Simulation summary

WC gives a neutral In antisite on the Al site in Al<sub>3</sub>Ga<sub>2</sub>InP<sub>6</sub> [P31m, No. 157] (36-atom cell) a calculated maximum gap around the Fermi energy of 1.455 eV and a calculated electronic gap between occupied and empty levels of 1.455 eV. HSE06 gives a 2D slab of BN a calculated maximum gap around the Fermi energy of 5.714 eV and a calculated electronic gap between occupied and empty levels of 5.714 eV. B3LYP gives As substituting for Sb (site 1 of 7) in Ga4Al3Sb7 [Cm] (1 in 21) a calculated maximum gap around the Fermi energy of 1.724 eV and a calculated electronic gap between occupied and empty levels of 1.724 eV. HSE06+D3(BJ) gives a neutral O-site vacancy (site 2 of 2) in BaO<sub>2</sub> [Pnma, No. 62] (24-atom cell) a calculated maximum gap around the Fermi energy of 4.982 eV and a calculated electronic gap between occupied and empty levels of 4.982 eV. HSE06 predicts that AlInAs<sub>2</sub> [R3m, No. 160] has a calculated maximum gap around the Fermi energy of 1.337 eV and a calculated electronic gap between occupied and empty levels of 1.337 eV. HSE06 predicts that GeSi<sub>2</sub>N<sub>4</sub> [R3m, No. 160] has a calculated maximum gap around the Fermi energy of 3.961 eV and a calculated electronic gap between occupied and empty levels of 3.961 eV. PBE predicts that a neutral Li vacancy in Li2TaSbO6 [R-3] (40-atom cell) (remark: doubtful: the cells may differ in a second way, such as a distortion that only some of them made, so their differences needn't come from the stated change) has a calculated maximum gap around the Fermi energy of 2.915 eV. r2SCAN gives a neutral Te vacancy in a sheet of Bi2Te2S (35-atom cell) a calculated maximum gap around the Fermi energy of 0.988 eV and a calculated electronic gap between occupied and empty levels of 0.988 eV. PBE gives a neutral Ga-site vacancy (site 2 of 2) in AlGa<sub>4</sub>YN<sub>6</sub> [Cm, No. 8] (36-atom cell) a calculated maximum gap around the Fermi energy of 1.292 eV and a calculated electronic gap between occupied and empty levels of 0.489 eV. PBE gives high-temperature clinopyroxene CrLiSi<sub>2</sub>O<sub>6</sub> a calculated maximum gap around the Fermi energy of 1.879 eV and a calculated electronic gap between occupied and empty levels of 1.879 eV. HSE06+D3(BJ) gives zinc-blende AlAs [F-43m] a calculated maximum gap around the Fermi energy of 2.164 eV and a calculated electronic gap between occupied and empty levels of 2.164 eV. When AlAs (F-43m) is measured, the band gap is 2.2 eV (0 K). HSE03 predicts that a neutral In-site vacancy (site 1 of 2) in GaIn<sub>2</sub>YO<sub>6</sub> [R3, No. 146] (40-atom cell) has a calculated maximum gap around the Fermi energy of 1.546 eV, a calculated electronic gap between occupied and empty levels of 1.076 eV, a net spin magnetisation per cell of 3 μB and a highest spin moment of any atom of 0.628 μB. HSE06 predicts that N substituting for O (site 1 of 3) in Sc<sub>2</sub>MgGeO<sub>6</sub> [P2<sub>1</sub>/c, No. 14] (1 in 24) (remark: doubtful) has a calculated maximum gap around the Fermi energy of 2.974 eV. LAK gives Al substituting for Pb (site 1 of 3) in Pb5SeTe4 [R-3m] (6.67% Al) a calculated maximum gap around the Fermi energy of 0.838 eV and a calculated electronic gap between occupied and empty levels of 0.000 eV. rSCAN predicts that Bi substituting for Te in MoWSe<sub>2</sub>Te<sub>2</sub> [P-6m2, No. 187] (1 in 8) has a calculated maximum gap around the Fermi energy of 0.297 eV and a calculated electronic gap between occupied and empty levels of 0.000 eV. WC predicts that Cl substituting for S (site 2 of 7) in Zn<sub>8</sub>S<sub>7</sub>Se [P3m1, No. 156] (14.3% Cl) has a calculated maximum gap around the Fermi energy of 0.738 eV and a calculated electronic gap between occupied and empty levels of 0.000 eV. HSEsol gives S substituting for N (site 1 of 2) in β-Ge<sub>3</sub>N<sub>4</sub> [P6<sub>3</sub>/m, No. 176] (1 in 16) a calculated maximum gap around the Fermi energy of 2.187 eV and a calculated electronic gap between occupied and empty levels of 0.000 eV. LDA gives Zn substituting for Al in AlGaO<sub>3</sub> [R-3, No. 148] (25% Zn) a calculated maximum gap around the Fermi energy of 2.945 eV and a calculated electronic gap between occupied and empty levels of 0.000 eV. Experimentally, AlGaO3 (alloy, R-3c) has a band gap of 6.45 eV (film, XPS energy-loss onset). PBEsol gives KBBF (KBe2BO3F2) [R32] a calculated maximum gap around the Fermi energy of 5.967 eV and a calculated electronic gap between occupied and empty levels of 5.967 eV. Experimentally, it has an optical gap of 8.43 eV (UV absorption edge). r²SCAN+rVV10 gives Mg substituting for Cr in CrNaSe<sub>2</sub> [R-3m, No. 166] (25% Mg) (remark: doubtful: the moment doesn't fit the electron count, so bands are partly filled on this k-mesh) a calculated maximum gap around the Fermi energy of 0.899 eV and a calculated electronic gap between occupied and empty levels of 0.000 eV. PBE gives Bi substituting for Pb (next to 3 S and 3 Se) in Pb<sub>5</sub>S<sub>2</sub>Se<sub>3</sub> [C2/m, No. 12] (1 in 15) a calculated maximum gap around the Fermi energy of 0.336 eV and a calculated electronic gap between occupied and empty levels of 0.000 eV. r2SCAN gives Ga substituting for Pb (site 3 of 5) in Ti<sub>2</sub>Zr<sub>3</sub>Pb<sub>5</sub>O<sub>15</sub> [Cm, No. 8] (1 in 5) (remark: doubtful) a calculated maximum gap around the Fermi energy of 0.982 eV. PBEsol0 gives TiZrO<sub>4</sub> [Pnc2, No. 30] a calculated maximum gap around the Fermi energy of 5.480 eV and a calculated electronic gap between occupied and empty levels of 5.480 eV. Measurements on TiZrO4 (alloy, Pbcn) find a band gap of 3.65 eV (diffuse reflectance at room temperature). HSE06 predicts that HfMg<sub>4</sub>N<sub>4</sub> [P-43m, No. 215] has a calculated maximum gap around the Fermi energy of 3.560 eV and a calculated electronic gap between occupied and empty levels of 3.560 eV.